{"compound": "In", "space_group": "I4/mmm", "system": "+1.6% uniaxial strain along [110]", "method": "r2SCAN", "electrical resistivity at 300 K [μΩ-cm]": 10.8, "expt.": "unstrained In (I4/mmm): resistivity = 8 μΩ cm (polycrystal, 273 K, handbook value)"}
{"compound": "WNi3", "space_group": "Pm-3n", "method": "r2SCAN", "remark": "doubtful", "electrical resistivity at 300 K [μΩ-cm]": 41.3}
{"compound": "Nb2Rh", "space_group": "I4/mcm", "method": "PBEsol", "electrical resistivity at 300 K [μΩ-cm]": 52.7}
{"compound": "Ti2AlN", "space_group": "P63/mmc", "system": "+1.12% shear strain between [0001] and [11-20]", "method": "PBEsol", "electrical resistivity at 300 K [μΩ-cm]": 18.2, "expt.": "unstrained Ti2AlN (P63/mmc): resistivity = 34.3 μΩ cm (300 K, residual resistivity ratio 2.8)"}
{"compound": "Ti3VC2Sn2", "space_group": "P3m1", "method": "r2SCAN", "electrical resistivity at 300 K [μΩ-cm]": 23.0}
{"compound": "niobium indium carbide", "space_group": "R3m", "method": "r2SCAN", "electrical resistivity at 300 K [μΩ-cm]": 23.2}
{"compound": "BaPtCuZn", "space_group": "R3m", "method": "r2SCAN", "electrical resistivity at 300 K [μΩ-cm]": 24.8}
{"compound": "rock-salt TaC", "space_group": "Fm-3m", "method": "PBEsol", "electrical resistivity at 300 K [μΩ-cm]": 15.1, "expt.": "resistivity = 30 μΩ cm (NaCl type)"}